Q: What does hybrid DFT (HSE06) give for Cd2SiO4 [I4/mmm]?
A: The B (HSE06) is 201 GPa, the shear modulus (HSE06) is 83 GPa and the Young's modulus calculated with HSE06 is 219 GPa.
Measurements on Cd2SiO4 (Fddd) find a bulk modulus of 119.2 GPa (single crystal, 298 K, single-crystal X-ray diffraction in a diamond-anvil cell to 9.51 GPa).

Task: estimate the hybrid DFT (HSE06) result for V2AsO6 [Pc].
Answer: B (HSE06) 253 GPa, shear modulus (HSE06) 131 GPa and Young's modulus calculated with HSE06 334 GPa

Q: What does hybrid DFT (HSE06) give for delafossite CuGaO2 [R-3m, #166]?
A: The B (HSE06) is 170 GPa, the shear modulus (HSE06) is 63 GPa and the Young's modulus calculated with HSE06 is 169 GPa.
Experimentally, it has a bulk modulus of 202 GPa (delafossite, powder).

Q: What does hybrid DFT (HSE06) give for Ba3B16O8 [C2]?
A: The B (HSE06) is 149 GPa, the shear modulus (HSE06) is 114 GPa and the Young's modulus calculated with HSE06 is 273 GPa.

Q: What does HSE06+D3 give for Cd2GeTe4 [I-4, #82]?
A: The B (HSE06) is 36 GPa, the shear modulus (HSE06) is 19 GPa, the Young's modulus calculated with HSE06 is 47 GPa, the mean sound speed is 1.93 km s⁻¹ and the smallest directional shear modulus is 10.1 GPa.

Q: What does hybrid DFT (HSE06) give for Lu6O42Rb8SnSr6Te7 [R-3, #148]?
A: The B (HSE06) is 143 GPa, the shear modulus (HSE06) is 90 GPa and the Young's modulus calculated with HSE06 is 224 GPa.